GGA-PBEsol run on BeZnS2 (P3m1), +2% uniaxial strain along [0001], other dimensions held finished: theoretical band gap = 2.9 eV
GGA-PBEsol run on cubic aluminum monophosphide, +2% biaxial strain in the (001) plane finished: theoretical band gap = 1.2 eV [experimental value: unstrained AlP (zincblende, F-43m): band gap 2.45 eV (298 K, indirect)]
GGA-PBEsol run on AgAl4 (I4/m), on the lattice of CuAl4 finished: theoretical band gap = 0.0 eV
AM05 run on elemental rhodium finished: theoretical band gap = 0.0 eV [experimental value: band gap 0 eV (a metal, no gap)]
r2SCAN+D3(BJ) run on NaHF2 (R-3m) finished: theoretical band gap = 7.9 eV
HSE06 run on BeSTe4 (I-4) finished: theoretical band gap = 0.0 eV
GW (G0W0 from PBE) run on BN (F-43m), at 8 GPa finished: theoretical band gap = 6.1 eV [experimental value: BN (zincblende, F-43m) at ambient pressure: band gap 6.4 eV (300 K)]
r²SCAN run on B2 cobalt monoaluminide (Pm-3m), +0.75% biaxial strain in the (111) plane finished: theoretical band gap = 0.0 eV [experimental value: unstrained CoAl (Pm-3m): band gap 0 eV (metallic, no gap)]
HSE06 run on CaMg2N2 (P-3m1) finished: theoretical band gap = 3.3 eV [experimental value: band gap 3.2 eV (trigonal P-3m1, powder, 300 K, diffuse reflectance)]
GLLB-SC run on alpha-dilithium oxide, -3% biaxial strain in the (001) plane, other dimensions held finished: theoretical band gap = 9.3 eV [experimental value: unstrained Li2O (Fm-3m): band gap 8.0 eV (single crystal)]
GGA-PBE run on TaTiMo (P3m1) finished: theoretical band gap = 0.0 eV
GGA-PBEsol run on shandite-type Ni3Sn2S2 (R-3m), -0.75% biaxial strain in the (0001) plane finished: theoretical band gap = 0.0 eV [experimental value: unstrained Ni3Sn2S2 (R-3m): band gap 0 eV (metallic, no gap)]
HSE06@PBE run on marcasite-type ruthenium diarsenide, at 2 GPa finished: theoretical band gap = 0.9 eV [experimental value: RuAs2 (Pnnm) at ambient pressure: band gap 0.69 eV (powder, temperature-dependent resistivity)]
HSEsol run on MgHgS2 (P-4m2), on the lattice of CdHgS2 finished: theoretical band gap = 1.9 eV
HSE06@PBE run on cubic zinc thioindate (Fd-3m) finished: theoretical band gap = 2.4 eV [experimental value: band gap 2.4 eV (spinel, 80 K, photoluminescence and resonant Raman)]
GW (G0W0 from LDA) run on gallium monophosphide finished: theoretical band gap = 2.2 eV [experimental value: band gap 2.24 eV (p-type)]